Calculated properties

MoTa4 [No. 166] by MACE-MPA-0 (machine-learned potential) => average volume per atom 17.6 A^3/atom
MoPt2 [No. 227] by PBEsol => average volume per atom 15.7 A^3/atom [experiment: MoPt2 (Immm): volume 15.06 Å³/atom (diffraction)]